With r2SCAN, we obtain for Cu2GaSbSe4 (I-42m) a volume of 24.3 A^3/atom.

Calculations on Ti3MoCN3 (Pmm2, No. 25) with SevenNet-l3i5 (machine-learned potential) yield a lowest q = 0 optical phonon frequency ν$_{opt}$ (minus sign if imaginary) of 56.51 cm-1.

Calculations on Bi2Te3-type In$_2$Te$_3$ (+1.5% [11-20] uniaxial strain) with r2SCAN+D3(BJ) yield a volume of 31.0 A^3/atom. Experimentally, unstrained In2Te3 (F-43m) has a volume of 35.18 Å³/atom (diffraction).

Calculations on monoclinic InAlO$_3$ (C2/m) with MACE-MPA-0+D3(BJ) (machine-learned potential) yield a G$_H$ of 52.61 GPa, an E$_{VRH}$ of 141.1 GPa and a Poisson's ratio (Voigt–Reuss–Hill average) of 0.341.

Calculations on ScAgAlSn (Pmmm) with PET-OMat-S (machine-learned potential) yield an incompressibility of 75 GPa.

With MACE-MPA-0 (machine-learned potential), we obtain for orthorhombic ScInCaSe$_3$ (Cmcm) (remark: without LO-TO splitting) a highest optical phonon frequency at Γ of 246 cm-1.

With r2SCAN, we obtain for monoclinic AlB$_3$Sb$_3$As (Cm) a mean interatomic distance between arsenic and its 4 nearest neighbouring atoms of 2.223 angstrom and a mean interatomic distance between antimony and its 4 nearest neighbouring atoms of 2.374 angstrom.

With r2SCAN+SOC, we obtain for hexagonal Al$_3$AsSb$_2$ (P6$_3$mc) (remark: doubtful: it includes the strain energy of another functional's geometry) a ΔH$_f$ of -0.34 eV atom⁻¹.